Calculated properties

Crystal; Symmetry; System; Method; E_f [eV/atom]; experiment
CaSe2O6; P2_1/c; -; HSE06; -1.31; -
AgHg2AlSe4; I-4; -; r2SCAN+rVV10; -0.46; -
NiRhAl; P-3m1; -; r2SCAN; -0.66; -
Cs2Bi2O5; Imma; -; r2SCAN; -1.25; -
V6CrGe; Pm-3; -; r2SCAN; -0.18; -
Nb6RhAu; Pm-3; -; PBEsol; -0.21; -
Ru3Ir5; I-4m2; -; r2SCAN; -0.04; -
MgSeO4; Cmcm; -; r2SCAN+rVV10; -1.62; MgSeO4 (phase not stated): formation enthalpy = -971.32 kJ/mol, or -1.6778 eV/atom (powder, 298.15 K, solution calorimetry)
Tb4GaS3; Pm-3m; -; r2SCAN; -1.95; -
double perovskite La2NiRuO6; -; -; r2SCAN; -2.51; -
CaMnSnO4; Pnma; -; r2SCAN+U; -2.30; -
Hf5NbN6; C2/m; -; r2SCAN; -1.78; -
Ti3ZnB4; P-6m2; -; r2SCAN; -0.84; -
La8Sc7AlO24; P-1; -; HSE06; -3.63; -
KDyTiO4; Pbcm; -; r2SCAN; -3.30; -
Sc; Fm-3m; non-spin-polarized; r2SCAN; 0.10; -
chalcopyrite TlCuS2; -; -; r2SCANh; -0.34; formation enthalpy = -98.61 kJ/mol (298 K, EMF with liquid electrolyte)
In2Te; P-3m1; -; r2SCAN; -0.28; In2Te (orthorhombic, Pnnm): formation enthalpy = -79.9 kJ/mol (298 K)
MoBe8Sn4Si3As16; I-4; -; HSEsol; -0.20; -
CuCd2GaSeS3; Cm; -; r2SCAN; -0.71; -
SmNiSb2; P4/nmm; -; r2SCAN+rVV10; -0.82; -
Pr3Re2O9; P-1; -; r2SCAN; -2.83; -
DyRh3Si2; P6/mmm; -; r2SCAN; -1.09; -
Sc3Ni3Al; Cmcm; -; r2SCAN; -0.53; -
MgCd15Zn16Se32; I-4m2; -; HSEsol; -0.80; -
Rb3AsS4; Pnma; -; r2SCAN; -1.06; -
ordered Zr0.75Ti0.25O2; Fmm2; -; r2SCAN; -3.62; -
La4P3Se; Cmmm; -; r2SCAN+rVV10; -1.99; -
RuIr3; I4/mmm; -; r2SCAN; -0.04; -
Y2ThN; Immm; -; r2SCAN+rVV10; -0.84; -
Cd2Ga2Se5; P21; -; r2SCAN+rVV10; -0.73; -
BaSrSiS4; P2_1/m; -; HSE06; -1.78; -